First-principles data

When Ni$_{2}$AgCu$_{2}$ in I4mm is calculated with r2SCAN, the average DOS within approximately ±0.2 eV of the Fermi level is 0.734 states/eV per atom, the spin polarization around the Fermi energy is -60.49 % and the maximum local spin moment is 0.714 Bohr magnetons.

When RuCoIr$_{6}$ in P4/mmm (at 5 gigapascals) is calculated with vdW-DF3-opt2, the average DOS within approximately ±0.2 eV of the Fermi level is 1.112 states/eV per atom.

When Cr$_{2}$GaN in R-3m is calculated with PBEsol, the magnetic moment per atom is 0.17 μB/atom.

When β-MgMoO4 in C2/m (+1.5% uniaxial strain along [100]) is calculated with PBEsol, the atomic volume is 13.4 Å3/atom. Experiment gives unstrained MgMoO4 (C2/m) a volume of 13.23 Å³/atom (293 K, diffraction).

When Hf$_{2}$Ga$_{2}$C in R-3m is calculated with PBEsol, the lowest zone-centre optic mode frequency (negative when imaginary) is 70.20 1/cm.

When LiO$_{2}$Cl in P4$_{2}$/ncm is calculated with PBEsol+D3 (remark: doubtful: it relaxed to a cell whose proportions differ from the given one's by over 8%), the calculated E$_{g}$ (direct) is 2.294 eV.

When Cs$_{2}$KCoC$_{6}$N$_{6}$ in Fm-3m is calculated with LDA, the effective mass of electrons is 4.31 m_e.

We ran PBEsol on FePd$_{3}$ in I4/mmm and found that its average DOS within approximately ±0.2 eV of the Fermi level is 0.751 states/eV per atom, its avg. Fermi velocity v$_{F}$ is 3.008 10⁵ m/s, its spin polarization around the Fermi energy is -42.73 %, its shear modulus (VRH average) is 73.01 GPa, its Young's modulus (Voigt–Reuss–Hill average) is 195.2 GPa and its single-crystal elastic constant C11 is 247.4 GPa.

We ran MGGAC on AuInS$_{2}$ in P4$_{2}$/m ((001) in-plane biaxial strain of +1%, no out-of-plane cell relaxation) and found that its effective mass of electrons is 1.44 m_e.

We ran r2SCAN on Sr3Bi2 in R-3c and found that its atomic volume is 46.4 Å3/atom.

We ran SevenNet-0 (machine-learned potential) on TiRhCoCd in F-43m and found that its B$_{0}$ is 151 GPa.

When PtNiAl$_{2}$ in Fm-3m is calculated with MS-PBEl, the calculated band gap is 0.00 eV.